Calculated properties

Formula; Symmetry; Case; Functional; Result; experimental value
aluminum molybdate (Al2Mo3O12); P21/c, no. 14; -; B3LYP; calculated minimum vertical gap between the valence and conduction bands 5.64 eV; -
malayaite (CaSnSiO5); -; -; r2SCAN0; "lattice parameter a 6.660 Å; b 8.847 Å; lattice constant c 7.140 Å; unit cell parameter beta 113.52 °"; a = 6.668 Å (X-ray diffraction, on the paper's own axes)
AlB2-type chromium diboride; P6/mmm, no. 191; -; r2SCANh; spin magnetic moment of Cr 2.29 μ_B; ordered moment = 0.5 μB (for Cr, in a cycloidal order, by neutron scattering, on a very thin sample)
hexagonal gallium(II) sulfide; -; -; PBE0; "polycrystalline shear modulus G 11.5 GPa; isotropic Young's modulus 27.9 GPa; Poisson's ratio of a randomly oriented polycrystal 0.213; elastic modulus C11 108 GPa; elastic modulus C12 25.7 GPa; elastic modulus C13 0.8 GPa"; C11 = 122 GPa (Brillouin scattering by Polian et al.), C12 = 33 GPa, C13 = 14.3 GPa (single crystal)
hexagonal ReB2; P63/mmc; -; BEEF-vdW; formation energy per atom -0.4 eV/atom; -
titanium aluminum carbide 312 (Ti3AlC2); P63/mmc, no. 194; -; vdW-DF-cx; "polycrystalline shear modulus G 133 GPa; isotropic Young's modulus 315 GPa; Poisson's ratio of a randomly oriented polycrystal 0.184; elastic modulus C11 369 GPa; elastic modulus C12 79.7 GPa; elastic modulus C13 74.5 GPa"; shear modulus = 124 GPa (295 K, pulse-echo ultrasound), Young's modulus = 297 GPa, Poisson's ratio = 0.2 (295 K, pulse-echo ultrasound)
silver antimonate (AgSbO3); Fd-3m, no. 227; single point on the r2SCAN geometry; r2SCANh; calculated band gap 1.8 eV; optical gap = 2.3 eV (at room temperature, by spectroscopic ellipsometry, on a polished pressed pellet)
delafossite copper gallium oxide; -; -; PBEsol, harmonic, on the crystal relaxed again in that; maximum phonon frequency at Γ with the non-analytical term correction 736 cm^-1; -